{"formula": "monoclinic SiF4", "sg": "C2/c, monoclinic", "xc": "mBEEF", "electron effective mass [m_e]": 0.65}
{"formula": "Ruddlesden-Popper Sr3Mn2O7", "xc": "PBE+U", "total magnetic moment per atom [μB per atom]": 0.00}
{"formula": "orthorhombic In2Ga2PAsSb2", "sg": "Amm2, orthorhombic", "case": "in the unit cell of Al2In2PAsSb2", "xc": "r2SCAN meta-GGA", "average nearest-neighbour interatomic distance [Å]": 2.552, "mean distance d_avg of the 4 nearest atoms from the Ga site [Å]": 2.567}
{"formula": "monoclinic Ba2Li4Sn2SeS5Te2", "sg": "Cm, monoclinic", "xc": "HLE16", "electron effective mass [m_e]": 0.97}
{"formula": "In4GaP2As3", "sg": "Cm", "xc": "SCAN+rVV10", "theoretical bandgap energy [eV]": 0.24}
{"formula": "zinc-blende CoN", "case": "+1% equibiaxial strain in (110)", "xc": "r2SCAN meta-GGA", "ρ_calc [g/cm³]": 6.404, "average nearest-neighbour interatomic distance [Å]": 1.825, "shortest center-to-vertex distance in the N coordination polyhedron [Å]": 1.825, "maximum distance from N to its first-shell neighbors [Å]": 1.838, "strain perpendicular to the (110) plane [%]": -1.298}
{"formula": "tetragonal Nb8Pb", "sg": "I4/mmm, tetragonal", "xc": "r2SCAN+SOC", "electronic DOS in a window of about ±0.2 eV centered on the Fermi energy [states/eV per atom]": 1.077}
{"formula": "tetragonal PbSnO3", "sg": "I4/mcm, tetragonal", "xc": "HSE06 hybrid DFT", "theoretical lowest direct bandgap [eV]": 3.672, "measured": "PbSnO3 (Fd-3m): band gap 2.8 eV (powder, UV-vis diffuse reflectance)"}